DFT results

We ran LDA on a (110) slab of TaRhCoZn (F$\bar{4}$3m, #216) (4.2 Å thick) and found that its calculated electronic band gap is 0.00 eV.

When As substituting for Ge in Sr3GeO (Imma) (1 in 8) is calculated with r2SCAN, the ΔE$_{sub}$ is -0.77 eV.

We ran PBEsol on Ca$_{2}$Sn$_{4}$BiSb$_{3}$ (Pm, #6) and found that its atomic volume is 27.3 Å3/atom.

We ran LDA on La at the Sr position in Ba$_{2}$SrB$_{2}$O$_{6}$ (R$\bar{3}$m, #166) (site fraction 1/4) and found that its calculated maximum bandgap in the neighbourhood of the Fermi energy is 3.229 eV and its calculated E$_{gap}$ (HOMO-LUMO) is 0.000 eV.

In the lab, undoped ZnTa2O6 (Pbcn) shows a band gap of 4.36 eV. We ran M06 on Sb at the Ta position in trirutile zinc tantalate (site fraction 1/8) and found that its calculated maximum bandgap in the neighbourhood of the Fermi energy is 5.131 eV and its calculated E$_{gap}$ (HOMO-LUMO) is 5.131 eV.

We ran r2SCAN on Hf substituting for Ca in CaMg2Au2 (I4/mmm) (1 in 5) and found that its ΔE$_{sub}$ is 1.88 eV.

When Cu$_{2}$HgSnSTe$_{3}$ (Cm, #8) is calculated with r2SCAN, the N(E) within ~0.4 eV of E$_{F}$ is 0.132 states/eV per atom.

We ran PET-MAD-S 1.6 (machine-learned potential) on Sb at the Sn position in Y$_{4}$CSn$_{2}$ (I4/mmm, #139) (site fraction 1/10) and found that its ΔE$_{sub}$ is -1.05 eV.

When a (11$\bar{2}$0) slab of CdIn$_{4}$P$_{4}$Se (R3m, #160) (4.2 Å thick) is calculated with HSE06, the EA is 3.35 eV.

We ran r²SCAN+D3(BJ)+SOC on a (100) slab of ordered Ba$_{0.75}$Sr$_{0.25}$ (C2/m, #12) (6.1 Å thick) and found that its EA is 2.22 eV.

We ran optB86b-vdW on Ti at the Hf position (site 3 of 4) in Hf$_{7}$C$_{2}$N$_{5}$ (I4/mmm, #139) (Ti doping level: 14.3%) and found that its N(E) within ~0.4 eV of E$_{F}$ is 0.270 states/eV per atom.

We ran HSEsol on Pd at the Ir position in D019 WIr$_{3}$ (site fraction 1/18) and found that its N(E) within ~0.4 eV of E$_{F}$ is 0.436 states/eV per atom.

We ran PBEsol on a (100) slab of tetragonal SFMO (I4/m, #87) (5.5 Å thick) and found that its surface energy per unit area is 0.94 J/m².

We ran rMS-RPBEl on a (100) slab of Hg$_{2}$ZnS$_{3}$ (Cmc2$_{1}$, #36) (6.0 Å thick) and found that its ionization energy is 5.75 eV.

We ran MACE-MPA-0 (machine-learned potential) on B at the P position (site 1 of 2) in TiP-type zirconium monophosphide (site fraction 1/16) and found that its ΔE$_{sub}$ is 1.38 eV.

We ran HISS on the (010) surface of LiSnBr3 (P21/m) (4.3 Å film) (remark: doubtful: it includes the strain energy of another functional's geometry) and found that its surface energy per unit area is 0.06 J/m².

When Pd at the Nb position in niobium tetratelluride (C2/c, #15) (site fraction 1/6) is calculated with PET-OMat-S (machine-learned potential), the ΔE$_{sub}$ is 1.74 eV.

When Zr2TiVN4 (R3m) is calculated with r2SCAN, the N(E) within ~0.4 eV of E$_{F}$ is 0.503 states/eV per atom.

When a neutral Sb-site vacancy (site 1 of 3) in Sr$_{2}$MgIr$_{3}$Sb$_{4}$ (P$\bar{4}$m2, #115) (relative to the pure elements, supercell of 30 atoms) is calculated with MACE-MPA-0 (machine-learned potential), the formation energy E$_{f}$ is 2.13 eV.

We ran HSE06 on a neutral F-site vacancy in CrVP$_{2}$O$_{8}$F$_{2}$ (P$\bar{1}$, #2) (28 atoms per supercell) and found that its calculated maximum bandgap in the neighbourhood of the Fermi energy is 1.989 eV, its calculated E$_{gap}$ (HOMO-LUMO) is 1.989 eV, its cell spin magnetic moment is 7 μ_B and its largest atomic spin magnetic moment is 2.565 μ_B.

When In$_{2}$Al$_{3}$P$_{2}$As$_{3}$ (C2, #5) is calculated with HSE06, the atomic volume is 23.8 Å3/atom.

We ran r2SCAN on a neutral Ti-site vacancy in HfTi$_{2}$N$_{4}$ (Cmcm, #63) (42 atoms per supercell) and found that its mean outward relaxation of the nearest neighbours around the defect is 0.205 Å and its largest displacement magnitude among host-lattice atoms is 0.606 Å.

When a slab cut parallel to the (001) plane of InSn$_{2}$ (with a thickness of about 7 Å) is calculated with WC (remark: doubtful), the N(E) within ~0.2 eV of E$_{F}$ is 0.692 states/eV per atom.

In experiments on undoped ScCuO2 (3-layer polytype, R-3m), the optical gap is 3.88 eV (powder, UV-vis absorption spectra). We ran DD-RSH-CAM on La substituting for Sc in delafossite ScCuO2 (R-3m) (1 in 13) and found that its calculated maximum bandgap in the neighbourhood of the Fermi energy is 4.558 eV and its calculated E$_{gap}$ (HOMO-LUMO) is 4.558 eV.